First-principles data

At the LDA level, Ti2ZrSe2Te4 (P3m1) (+1.6% biaxial strain in the (0001) plane, other dimensions held) shows a density of states within about 0.2 eV of the Fermi energy of 0.800 states/eV per atom. According to LAK, chalcopyrite MgSiN2 (I-42d, no. 122) (biaxial ε_∥ = -1.2%, (001) plane) has a theoretical E_g^dir of 4.788 eV. In the lab, MgSiN2 (Pna21) shows a smallest direct gap of 6.35 eV (film, optical transmittance). At the AM05 level, the titanium manganese arsenide TiMnAs (P-62m, no. 189) (uud spin arrangement) shows a spin polarization around the Fermi energy of 10.82 %, a maximum local spin moment of 1.361 μ_B and a relative total energy (ferromagnetic start = 0) of -32.95 meV per Mn atom. According to rMS-RPBEl, the barium niobium oxide Ba2Nb5O9 (P4/mmm, no. 123) (biaxial ε_∥ = +1%, (001) plane) has a density of states within about 0.4 eV of the Fermi energy of 0.189 states/eV per atom. At the r2SCAN+D4 level, C18H14N2S4 (P2_1/c, no. 14) (biaxial ε_∥ = -0.5%, (100) plane) shows a theoretical VBM–CBM gap of 2.37 eV. At the r²SCAN level, the sodium copper selenide NaCuSe (Cmme, no. 67) (biaxial ε_∥ = +1%, (001) plane) (remark: doubtful: it relaxed to a cell whose proportions differ from the given one's by over 8%) shows a volume per atom of 24.7 A^3/atom. Experiment gives unstrained NaCuSe (P4/nmm) a volume of 19.11 Å³/atom (diffraction). At the LAK level, the lithium silver fluoride Li2AgF3 (P-3m1, no. 164) (at a pressure of 4.5 GPa) shows an effective mass of electrons of 1.18 m₀. At the B1WC level, PbC2O4 (C2/c, no. 15) shows a theoretical VBM–CBM gap of 4.17 eV. At the r²SCAN level, HfTaSiGe (P2_1/m, no. 11) shows a ⟨d_NN⟩ (Ta site, 7-fold coordination) of 2.695 angstrom. According to r²SCAN, an atomically thin sheet of GaB3N2P2 (uniaxial strain of +2% in the sheet plane, transverse to the shortest primitive vector) (remark: doubtful) has an ionization potential of 5.27 eV. At the optB88-vdW level, Ni5PdIn2 intermetallic (I4/mmm, no. 139) shows a density of states within about 0.2 eV of the Fermi energy of 1.027 states/eV per atom, a spin polarization around the Fermi energy of -45.95 % and a maximum local spin moment of 0.276 μ_B. At the mBJ level, SrSbO3 (C2/m, no. 12) (remark: doubtful) shows a hole effective mass (harmonic mean over directions) of 0.865 m₀. According to GGA-PBEsol, Na2SiMoN4 (I-4, no. 82) (biaxial ε_∥ = +3%, (001) plane) has an effective mass of electrons of 1.14 m₀. At the GGA-PBEsol level, CrCu5 intermetallic (Cmmm, no. 65) shows a mass density of 8.639 g/cm3, a nearest-neighbor distance averaged over all atoms of 2.529 angstrom, an a-axis lattice constant of 3.662 angstrom, a b-axis length of 10.76 angstrom, a c-axis length of 3.609 angstrom and a ⟨d_NN⟩ (Cu site, 12-fold coordination) of 2.557 angstrom. According to SevenNet-0 (machine-learned potential), the manganese tungsten phosphide MnWP2 (P6_3/mmc, no. 194) has a lowest optical phonon frequency at Γ (imaginary shown as negative) of 60.59 1/cm. At the GGA-PBEsol level, the scandium copper oxide Sc3CuO (P4/mbm, no. 127) shows a stiffness matrix element C33 of 202.1 GPa, a stiffness matrix element C44 of 65.16 GPa, a ν_H of 0.254, an aggregate compressional wave velocity V_P of 6.649 km s⁻¹, a polycrystalline transverse sound velocity of 3.816 km s⁻¹ and an elastic-constant Debye temperature T_D of 504.6 K. At the SOGGA level, ordered MoTaS2.5Te1.5 (P3m1, no. 156) shows a maximum local spin moment of 0.163 μ_B. At the LDA level, NpCo2 intermetallic (Fd-3m, no. 227) (biaxial ε_∥ = +1.5%, (001) plane) shows a density of states within about 0.2 eV of the Fermi energy of 1.965 states/eV per atom, a spin polarization around the Fermi energy of 47.59 % and a maximum local spin moment of 1.865 μ_B. Experimentally, unstrained NpCo2 (cubic Laves phase (MgCu2 type), Fd-3m) has an ordered moment of 0.5 μB (for Np, neutron diffraction or Mössbauer). At the GGA-PBEsol level, Sc5Co4Pb intermetallic (P4/mmm, no. 123) shows a density of states within about 0.2 eV of the Fermi energy of 0.508 states/eV per atom, a spin polarization around the Fermi energy of 7.94 %, a Voigt–Reuss–Hill shear modulus of 40.84 GPa, a VRH Young's modulus of 107.2 GPa, a stiffness matrix element C11 of 189.1 GPa and a stiffness matrix element C12 of 64.03 GPa. According to HSE, Nb2VW (P4/mmm) has a density of states within about 0.2 eV of the Fermi energy of 1.038 states/eV per atom, a mean Fermi speed of 5.633 10⁵ m/s, a stiffness matrix element C11 of 294.9 GPa, a stiffness matrix element C12 of 175.9 GPa, a stiffness matrix element C13 of 174.1 GPa and a stiffness matrix element C33 of 302.9 GPa. According to r²SCAN, Mo3Au2 intermetallic (I4/mmm, no. 139) has a bulk modulus K of 193 GPa. According to HSE12, La6Bi3PTe2 (C2/m, no. 12) (cell parameters taken from La6Bi3PSe2) has a theoretical VBM–CBM gap of 0.00 eV. At the HSE level, MgSbTe2Cl (C2/m, no. 12) shows a theoretical VBM–CBM gap of 1.87 eV. According to HSE, Mg2PN3 (Cmc21) (+2.4% uniaxial strain along [010]) has an a-axis lattice constant of 9.657 angstrom, a b-axis length of 5.777 angstrom, a c-axis length of 4.642 angstrom, a mass density of 3.119 g/cm3, a nearest-neighbor distance averaged over all atoms of 1.778 angstrom and a minimum distance from P to its nearest neighbors of 1.615 angstrom. Measurements on Mg2PN3 (Cmc21) find a = 9.705 Å (powder X-ray diffraction, on the paper's own axes). At the r²SCAN level, Y3Sc3In2N8 (P2/m) shows a hole effective mass (harmonic mean over directions) of 0.454 m₀. At the MACE-MPA-0 (machine-learned potential) level, Ti7Co intermetallic (Pm-3, no. 200) shows a volume per atom of 15.7 A^3/atom. At the GGA-PBEsol level, the strontium manganese gallium silicide Sr2Mn4GaSi3 (Amm2, no. 38) shows a mass density of 5.222 g/cm3, a nearest-neighbor distance averaged over all atoms of 2.520 angstrom, an a-axis lattice constant of 5.660 angstrom, a b-axis length of 5.659 angstrom, a c-axis length of 10.90 angstrom and a ⟨d_NN⟩ (Ga site, 4-fold coordination) of 2.438 angstrom. At the HSE level, RbAlSbH (P6_3mc, no. 186) shows a theoretical VBM–CBM gap of 2.42 eV. At the HSE level, ordered Si0.5Ge0.4Sn0.1 (Imm2, no. 44) (at a pressure of 2 GPa) shows a theoretical VBM–CBM gap of 0.63 eV. At the SevenNet-l3i5 (machine-learned potential) level, Mo4CoRh (F-43m) (on the lattice of Cr4CoRh) shows a Voigt–Reuss–Hill shear modulus of 105.1 GPa, a VRH Young's modulus of 302.7 GPa, a stiffness matrix element C11 of 981.8 GPa, a stiffness matrix element C12 of 777.8 GPa, a stiffness matrix element C44 of 107.2 GPa and a ν_H of 0.440. According to vdW-DF-cx, ordered Sn1.5Si2.5GeC3 (P3m1, no. 156) (remark: doubtful: it includes the strain energy of another functional's geometry) has a ΔH_f of 0.38 eV/atom. According to SCAN, the gold zinc germanide AuZn2Ge (P4/mmm, no. 123) has a density of states within about 0.2 eV of the Fermi energy of 0.311 states/eV per atom and a mean Fermi speed of 10.60 10⁵ m/s.